SG4 predicts that B2 MoW [Pm-3m] has an average volume per atom of 15.6 Å³/atom.
MACE-MPA-0 (machine-learned potential) gives Cd2STe [Cm] an average volume per atom of 31.4 Å³/atom.
r2SCAN meta-GGA predicts that HfPdSi [Pnma] has an average volume per atom of 16.0 Å³/atom. Experiment gives it a volume of 16.05 Å³/atom (diffraction).
r2SCAN meta-GGA gives ZnLi2Cu2Au4 [C2/m] an average volume per atom of 14.8 Å³/atom.
rev-vdW-DF2 predicts that Zr3S2Te3Se [P1] has an average volume per atom of 27.2 Å³/atom.
MACE-MPA-0 (machine-learned potential) predicts that C14 Laves phase Cd2Yb has an average volume per atom of 25.7 Å³/atom.
MACE-MPA-0 (machine-learned potential) predicts that AuLa2P2O [C2/m] has an average volume per atom of 21.1 Å³/atom.
MACE-MPA-0 (machine-learned potential) gives Sr3CaY2O6 [Cm] an average volume per atom of 16.2 Å³/atom.
MS2 gives rock-salt SnSe an average volume per atom of 26.6 Å³/atom. In the lab, SnSe (Fm-3m) shows a volume of 27.27 Å³/atom (diffraction).
DFT (PBEsol) gives BeLiAs [P63mc] an average volume per atom of 13.1 Å³/atom. Experimentally, BeLiAs (P4/nmm) has a volume of 14.57 Å³/atom (diffraction).
PET-OMAD-S (machine-learned potential) predicts that Al4CuAg2 [Imm2] has an average volume per atom of 15.3 Å³/atom.
r2SCAN meta-GGA predicts that Ni3Rh3IrW [P-4m2] has an average volume per atom of 13.0 Å³/atom.
rVV10 gives Mo3Se2S2Te2 [Cm] an average volume per atom of 22.0 Å³/atom.
DFT (PBEsol) predicts that InGa4Sb5 [Imm2] has an average volume per atom of 29.7 Å³/atom.
PET-OMat-S (machine-learned potential) gives Ni6Co5Fe [Immm] an average volume per atom of 10.9 Å³/atom.
r2SCAN meta-GGA predicts that Ga2In3PAs4 [Imm2] has an average volume per atom of 25.5 Å³/atom.